Relaxed structures from a DFT study of Er on Si's site in Si2CN4 (Aea2)

They can include metastable forms and reference structures, such as a clean host or a free molecule. Learned potentials proposed many of the starting structures, and made any amorphous part.

A periodic cell (C12ErN48Si23, net moment 1 μB), relaxed in DD-RSH-CAM with forces of up to 0.17 eV/Å left:
84
Lattice="10.9346 0 0 5.4673 -6.963 -7.2743 5.4673 6.963 -7.2743" pbc="T T T"
C 16.386 0.05 -14.38
C 10.901 -0.475 -13.728
N 10.813 0.543 -13.12
N 19.331 -1.162 -11.998
C 19.121 0.014 -11.976
N 13.827 -1.122 -11.933
C 13.662 0.061 -11.877
N 18.923 1.187 -11.941
N 13.464 1.234 -11.796
Si 7.715 -4.134 -9.781
Si 13.179 -4.12 -9.695
Si 10.431 -2.775 -9.724
Si 15.916 -2.836 -9.744
Si 16.956 2.767 -9.744
Si 11.444 2.873 -9.733
Si 8.692 4.144 -9.668
Si 14.227 4.164 -9.692
N 16.219 -1.201 -9.462
N 10.745 -1.126 -9.532
C 16.437 -0.036 -9.524
C 10.937 0.05 -9.539
N 16.655 1.135 -9.54
N 11.128 1.227 -9.508
N 17.122 -3.841 -9.192
N 11.671 -3.715 -8.962
N 8.939 -3.199 -8.979
N 12.944 3.273 -8.967
N 15.697 3.635 -8.957
N 14.44 -3.248 -8.91
N 7.485 3.169 -8.926
N 10.215 3.793 -8.944
Si 11.487 -4.099 -7.291
Si 8.76 -2.854 -7.29
Si 14.15 -2.702 -7.279
N 13.558 -1.124 -7.286
Si 7.715 2.766 -7.275
Si 13.093 2.866 -7.307
Si 15.885 3.88 -7.307
Si 10.384 4.196 -7.288
Er 5.761 -4.546 -7.222
C 13.508 0.058 -7.202
N 5.525 5.524 -7.178
N 11.131 -5.742 -7.094
N 8.41 -1.201 -7.102
C 8.265 -0.026 -7.098
N 13.441 1.242 -7.092
N 10.706 5.84 -7.08
N 8.131 1.162 -7.049
N 14.381 3.755 -6.563
N 7.644 -3.807 -6.485
N 12.989 -3.749 -6.529
N 10.293 -3.134 -6.539
N 6.19 3.064 -6.498
N 11.623 3.274 -6.534
N 8.873 3.81 -6.54
N 15.572 -2.906 -6.425
Si 13.139 -4.117 -4.859
Si 10.429 -2.767 -4.867
Si 11.483 2.869 -4.867
Si 8.741 4.204 -4.872
Si 14.236 4.162 -4.897
Si 7.704 -4.065 -4.838
Si 4.875 -2.701 -4.793
Si 6.043 2.817 -4.801
C 10.957 0.048 -4.67
N 11.128 1.226 -4.664
N 10.785 -1.132 -4.627
N 5.712 1.215 -4.467
C 5.447 0.054 -4.439
N 5.183 -1.101 -4.342
N 13.045 3.183 -4.188
N 10.247 3.84 -4.152
N 6.153 -3.693 -4.127
N 11.633 -3.747 -4.11
N 8.929 -3.127 -4.079
N 7.541 3.246 -4.084
N 4.815 3.822 -4.135
N 3.402 -3.2 -4.042
C 2.722 -0.008 -2.207
C 8.29 0.02 -2.188
N 2.587 1.178 -2.21
N 8.061 1.19 -2.205
N 2.833 -1.194 -2.133
N 8.552 -1.143 -2.105

A periodic cell (C12ErN48Si23, charge +1), relaxed in DD-RSH-CAM with forces of up to 0.14 eV/Å left:
84
Lattice="10.9346 0 0 5.4673 -6.963 -7.2743 5.4673 6.963 -7.2743" pbc="T T T"
C 16.33 0.028 -14.332
C 19.158 -0.01 -11.96
N 18.947 1.164 -11.973
N 13.661 -1.203 -11.938
N 19.383 -1.183 -11.933
C 13.647 -0.023 -11.803
N 13.633 1.163 -11.628
Si 15.859 -2.661 -9.781
Si 7.617 -4.108 -9.741
Si 13.179 -4.136 -9.662
Si 10.434 -2.833 -9.724
Si 11.44 2.823 -9.67
Si 16.972 2.854 -9.717
Si 8.735 4.183 -9.685
N 15.943 -1.011 -9.552
Si 14.214 4.146 -9.635
N 10.732 -1.186 -9.471
C 10.925 -0.005 -9.475
C 16.346 0.104 -9.526
N 16.738 1.223 -9.451
N 11.111 1.173 -9.436
N 17.075 -3.609 -9.185
N 8.928 -3.251 -8.97
N 11.657 -3.784 -8.946
N 14.416 -3.199 -8.899
N 12.952 3.231 -8.92
N 7.497 3.265 -8.915
N 15.709 3.712 -8.909
N 10.227 3.786 -8.921
Er 15.94 -4.918 -7.887
Si 11.46 -4.137 -7.267
Si 8.802 -2.79 -7.34
Si 7.696 2.758 -7.292
Si 13.083 2.838 -7.254
Si 10.366 4.172 -7.259
Si 14.164 -2.734 -7.214
Si 15.879 3.862 -7.236
C 16.321 6.669 -7.225
N 11.064 -5.759 -7.051
N 13.707 -1.14 -7.076
C 8.178 -0.06 -7.107
C 13.56 0.037 -7.073
N 8.11 1.122 -7.148
N 8.241 -1.256 -7.02
N 13.397 1.211 -7.032
N 5.361 5.55 -7.01
N 10.658 5.819 -7.025
N 6.886 -4.723 -6.703
N 12.952 -3.764 -6.521
N 15.575 -3.234 -6.462
N 10.259 -3.144 -6.517
N 6.181 2.994 -6.482
N 11.605 3.252 -6.506
N 8.86 3.748 -6.524
N 14.369 3.715 -6.513
N 7.75 -3.928 -6.388
Si 13.149 -4.139 -4.852
Si 4.922 -2.886 -4.863
Si 8.684 4.149 -4.872
Si 14.23 4.128 -4.853
Si 10.415 -2.758 -4.838
Si 6.027 2.703 -4.784
Si 11.443 2.886 -4.835
Si 7.742 -4.205 -4.643
N 5.292 -1.242 -4.614
N 10.733 -1.113 -4.629
C 5.493 -0.077 -4.554
C 10.886 0.072 -4.636
N 11.022 1.256 -4.585
N 5.705 1.098 -4.436
N 13.008 3.173 -4.157
N 10.21 3.897 -4.163
N 6.186 -3.785 -4.06
N 11.644 -3.717 -4.098
N 7.538 3.134 -4.063
N 4.811 3.736 -4.114
N 3.434 -3.236 -4.044
N 8.93 -3.141 -4.018
N 2.952 -1.12 -2.238
C 2.634 0.029 -2.217
N 8.429 -1.141 -2.122
C 8.335 0.032 -2.099
N 2.273 1.172 -2.141
N 8.341 1.247 -1.977

A periodic cell (C12ErN48Si23, charge +1, net moment 2 μB), relaxed in HSE06 with forces of up to 0.12 eV/Å left:
84
Lattice="10.9346 0 0 5.4673 -6.963 -7.2743 5.4673 6.963 -7.2743" pbc="T T T"
C 10.735 -0.229 -14.274
C 16.31 0.043 -14.313
N 18.977 1.189 -11.956
N 13.655 -1.209 -11.91
N 19.364 -1.177 -11.895
C 19.161 0.004 -11.936
C 13.62 -0.018 -11.8
N 13.57 1.174 -11.639
Si 7.637 -4.148 -9.763
Si 15.892 -2.725 -9.759
Si 13.179 -4.128 -9.668
Si 10.414 -2.836 -9.715
Si 11.443 2.814 -9.694
Si 16.958 2.846 -9.733
Si 8.727 4.148 -9.691
Si 14.209 4.164 -9.677
C 10.926 -0.011 -9.452
C 16.382 0.062 -9.471
N 16.611 1.234 -9.45
N 10.741 -1.198 -9.438
N 16.143 -1.107 -9.428
N 11.108 1.176 -9.415
N 17.044 -3.796 -9.184
N 11.645 -3.803 -8.962
N 8.896 -3.233 -8.967
N 12.963 3.231 -8.957
N 14.407 -3.171 -8.905
N 7.507 3.182 -8.937
N 10.237 3.785 -8.946
N 15.722 3.776 -8.944
Er 15.845 -4.913 -7.781
Si 11.457 -4.126 -7.275
Si 8.775 -2.82 -7.315
Si 7.696 2.733 -7.292
Si 13.09 2.875 -7.278
Si 15.884 3.897 -7.258
Si 10.359 4.179 -7.281
Si 14.148 -2.685 -7.229
N 13.595 -1.123 -7.079
C 8.151 -0.092 -7.051
C 13.538 0.072 -7.067
N 8.113 1.102 -7.094
N 11.028 -5.733 -7.006
N 7.083 -4.963 -6.978
N 8.181 -1.294 -6.957
N 13.461 1.261 -7.012
N 5.362 5.59 -6.958
N 10.654 5.824 -7.023
N 12.976 -3.781 -6.55
N 10.287 -3.081 -6.544
N 15.597 -3.139 -6.495
N 6.17 2.995 -6.499
N 11.602 3.259 -6.53
N 8.853 3.755 -6.537
N 14.363 3.78 -6.538
N 7.737 -3.991 -6.447
Si 13.146 -4.128 -4.868
Si 4.92 -2.853 -4.872
Si 10.425 -2.739 -4.858
Si 11.449 2.9 -4.853
Si 14.23 4.146 -4.861
Si 8.696 4.154 -4.875
Si 6.026 2.724 -4.79
Si 7.722 -4.184 -4.693
N 10.756 -1.111 -4.568
C 10.894 0.083 -4.621
N 11.013 1.275 -4.607
N 5.304 -1.231 -4.543
C 5.495 -0.055 -4.508
N 5.698 1.128 -4.401
N 13.006 3.191 -4.169
N 10.231 3.92 -4.165
N 6.157 -3.815 -4.103
N 11.632 -3.733 -4.121
N 3.423 -3.211 -4.069
N 8.91 -3.117 -4.078
N 7.554 3.122 -4.077
N 4.812 3.762 -4.121
C 2.713 -0.011 -2.253
N 2.515 1.168 -2.295
N 2.889 -1.194 -2.16
N 8.395 -1.132 -2.152
C 8.329 0.05 -2.097
N 8.355 1.268 -1.94

A periodic cell (C12ErN48Si23, charge -1), relaxed in HSE06 with forces of up to 0.14 eV/Å left:
84
Lattice="10.9346 0 0 5.4673 -6.963 -7.2743 5.4673 6.963 -7.2743" pbc="T T T"
C 16.377 0.047 -14.369
C 10.844 -0.366 -13.77
N 10.666 0.66 -13.187
N 19.285 -1.186 -11.919
N 13.81 -1.127 -11.897
C 19.087 -0.002 -11.916
N 18.856 1.172 -11.864
C 13.675 0.066 -11.824
N 13.543 1.251 -11.696
Si 7.707 -4.164 -9.793
Si 13.182 -4.113 -9.709
Si 10.421 -2.787 -9.733
Si 15.927 -2.846 -9.749
Si 16.945 2.777 -9.74
Si 11.465 2.863 -9.746
Si 8.702 4.12 -9.679
Si 14.24 4.167 -9.703
N 10.745 -1.142 -9.507
C 10.93 0.043 -9.526
C 16.441 -0.04 -9.498
N 16.607 1.145 -9.516
N 11.113 1.228 -9.486
N 16.273 -1.222 -9.426
N 17.099 -3.909 -9.219
N 11.668 -3.724 -8.974
N 8.921 -3.206 -8.992
N 12.97 3.248 -8.982
N 15.719 3.693 -8.97
N 10.237 3.794 -8.96
N 14.429 -3.209 -8.929
N 7.507 3.123 -8.948
Si 11.491 -4.099 -7.298
Si 8.74 -2.885 -7.294
Si 14.161 -2.692 -7.282
N 13.496 -1.133 -7.273
Si 7.695 2.748 -7.278
Si 13.136 2.884 -7.309
Si 15.946 4.039 -7.307
Si 10.387 4.182 -7.297
Er 5.722 -4.588 -7.211
C 13.505 0.061 -7.18
N 11.097 -5.732 -7.081
N 8.339 -1.24 -7.074
C 8.256 -0.048 -7.077
N 13.488 1.253 -7.053
N 5.614 5.585 -7.14
N 10.719 5.826 -7.065
N 8.188 1.153 -7.031
N 10.302 -3.111 -6.559
N 11.633 3.255 -6.553
N 8.868 3.803 -6.558
N 14.397 3.809 -6.583
N 7.648 -3.889 -6.508
N 13.006 -3.768 -6.544
N 15.609 -2.853 -6.454
N 6.159 2.991 -6.532
Si 13.137 -4.139 -4.867
Si 10.426 -2.765 -4.876
Si 11.491 2.876 -4.876
Si 8.739 4.213 -4.889
Si 14.245 4.164 -4.912
Si 7.712 -4.091 -4.847
Si 4.885 -2.71 -4.806
Si 6.042 2.809 -4.832
C 10.95 0.054 -4.663
N 11.082 1.245 -4.659
N 10.815 -1.137 -4.617
C 5.45 0.045 -4.391
N 5.709 1.215 -4.407
N 5.191 -1.119 -4.294
N 13.064 3.146 -4.209
N 10.261 3.87 -4.173
N 11.627 -3.753 -4.122
N 6.161 -3.702 -4.141
N 3.403 -3.211 -4.062
N 8.917 -3.096 -4.106
N 7.556 3.223 -4.109
N 4.823 3.824 -4.146
C 2.732 -0.032 -2.209
C 8.276 0.028 -2.177
N 2.634 1.163 -2.216
N 8.091 1.215 -2.174
N 2.821 -1.226 -2.14
N 8.478 -1.152 -2.121

A periodic cell (C12ErN48Si23, charge -1), relaxed in DD-RSH-CAM with forces of up to 0.16 eV/Å left:
84
Lattice="10.9346 0 0 5.4673 -6.963 -7.2743 5.4673 6.963 -7.2743" pbc="T T T"
C 16.381 0.042 -14.386
C 10.83 -0.392 -13.807
N 10.69 0.64 -13.245
N 19.334 -1.168 -11.953
C 19.116 0.005 -11.953
N 13.843 -1.114 -11.922
C 13.674 0.068 -11.856
N 18.868 1.169 -11.911
N 13.512 1.243 -11.743
Si 7.712 -4.153 -9.784
Si 13.187 -4.114 -9.692
Si 10.425 -2.789 -9.72
Si 15.922 -2.844 -9.745
Si 16.941 2.776 -9.728
Si 11.459 2.86 -9.729
Si 8.692 4.125 -9.661
Si 14.234 4.165 -9.687
N 16.252 -1.211 -9.459
N 10.729 -1.136 -9.528
C 10.937 0.038 -9.541
C 16.437 -0.039 -9.524
N 16.623 1.137 -9.543
N 11.142 1.212 -9.503
N 17.117 -3.867 -9.21
N 11.678 -3.713 -8.955
N 8.936 -3.222 -8.972
N 12.952 3.271 -8.962
N 15.698 3.655 -8.952
N 14.44 -3.226 -8.904
N 7.489 3.148 -8.922
N 10.219 3.772 -8.941
Si 11.493 -4.106 -7.287
Si 8.759 -2.868 -7.282
Si 14.147 -2.694 -7.267
N 13.528 -1.123 -7.286
Si 7.697 2.755 -7.263
Si 13.118 2.882 -7.299
Si 15.925 3.999 -7.292
Si 10.381 4.183 -7.287
Er 5.741 -4.559 -7.205
C 13.494 0.062 -7.197
N 5.552 5.55 -7.156
N 11.125 -5.749 -7.101
N 8.402 -1.214 -7.099
C 8.278 -0.034 -7.098
N 8.169 1.156 -7.054
N 13.435 1.245 -7.08
N 10.701 5.832 -7.088
N 14.391 3.764 -6.555
N 7.651 -3.823 -6.476
N 12.987 -3.747 -6.521
N 10.301 -3.139 -6.536
N 6.171 3.006 -6.51
N 11.629 3.272 -6.533
N 8.874 3.794 -6.536
N 15.572 -2.861 -6.417
Si 13.14 -4.137 -4.854
Si 10.429 -2.772 -4.862
Si 11.488 2.871 -4.866
Si 8.735 4.213 -4.875
Si 14.244 4.162 -4.899
Si 7.711 -4.078 -4.831
Si 4.877 -2.707 -4.782
Si 6.042 2.807 -4.817
C 10.956 0.048 -4.675
N 11.12 1.228 -4.673
N 10.791 -1.133 -4.635
C 5.454 0.045 -4.408
N 5.746 1.199 -4.431
N 5.163 -1.104 -4.312
N 13.047 3.18 -4.187
N 10.245 3.836 -4.156
N 6.165 -3.685 -4.115
N 11.636 -3.743 -4.103
N 8.931 -3.121 -4.078
N 7.543 3.245 -4.085
N 4.811 3.795 -4.123
N 3.406 -3.22 -4.034
C 2.734 -0.025 -2.222
C 8.276 0.027 -2.195
N 2.617 1.162 -2.244
N 8.07 1.203 -2.192
N 2.842 -1.211 -2.144
N 8.497 -1.142 -2.148
